Calculated properties

With r2SCAN, we obtain for the Li-Fe-Ga compound LiFe6Ga4 (R-3m, #166) (-4.5% equibiaxial strain in (0001)) a mean density of states in a window of roughly ±0.4 eV centred on EF of 0.454 states/eV per atom, a spin polarization around the Fermi energy of -30.09 % and a largest local spin magnetic moment μ_spin of 2.233 μ_B. With PET-OMat-S (machine-learned potential), we obtain for TaNb3As2P2 (Cm) (+1.5% biaxial strain in the (010) plane) a strain energy Es of 6.159 meV per atom and a mean biaxial stress (tension positive) of 3.804 GPa. Calculations on Pb2ZrTiO6 (lead zirconium titanium oxide) (P4mm, #99) (-2.4% equibiaxial strain in (001)) with PET-OMat-S (machine-learned potential) yield an atomic volume of 14.7 Å³ per atom. With LDA, we obtain for Al2YSc3O9 (aluminum yttrium scandium oxide) (P3m1, #156) (remark: doubtful: it includes the strain energy of another functional's geometry) an E_f of -3.47 eV per atom. Calculations on SnPbSTe (Pmn21) (-1% biaxial strain in the (010) plane) with PBE (remark: doubtful: the gap is so narrow that the bands may be crossed or inverted) yield a calculated minimum vertical band gap of 0.651 eV. In experiments on B3BiO6 (C2), the volume is 11.13 Å³/atom (diffraction). Calculations on α-B3BiO6 (C2, #5) with PBEsol yield an atomic volume of 11.6 Å³ per atom. With r2SCAN+rVV10, we obtain for a sheet of GeMgO4Sn2 (remark: doubtful) an EA of 2.11 eV. Calculations on O16Si3Sn9 (C222, #21) with MACE-MPA-0 (machine-learned potential) yield an atomic volume of 14.9 Å³ per atom. Calculations on HfO2 (P42/nmc) (+2% biaxial strain in the (110) plane, other dimensions held) with WC yield a lowest ω_opt(Γ) (< 0 if imaginary) of -28.58 cm⁻¹. With WC, we obtain for Ge4SiSn3 (Cm, #8) (-1% equibiaxial strain in (001)) a calculated E_gap of 0.00 eV. Calculations on O8SiSn3 (Pmmm, #47) (-1% equibiaxial strain in (010)) with r2SCAN+rVV10 yield a me* of 0.23 m_e. With SevenNet-0 (machine-learned potential), we obtain for Pt2SeTe3 (C2/m, #12) (remark: doubtful: it relaxed to a cell whose proportions differ from the given one's by over 8%) an atomic volume of 25.6 Å³ per atom. Measurements on GeS2 (phase not stated) find a band gap of 3.4 eV. Calculations on GeS2 (I-42d) with HSE06@PBE yield a calculated E_gap of 3.59 eV. Calculations on MgZnO2 (magnesium zinc oxide) (R-3m, #166) (-3% axial strain in the [0001] direction) with rigid-ion Morse (force field) yield a strain energy Es of 7.314 meV per atom and a uniaxial tensile stress (negative in compression) of -8.242 GPa. Calculations on Ag4ClI3 (P3m1, #156) (-1% axial strain in the [11-20] direction) with PBE+D3(BJ) yield an atomic volume of 29.3 Å³ per atom. With PBEsol, we obtain for TiO2 (titanium oxide) (Pnma, #62) (+4.5% equibiaxial strain in (010)) a largest O–ligand distance in the first coordination shell of 2.091 Å and a lattice strain perpendicular to the (010) planes of -3.489 %.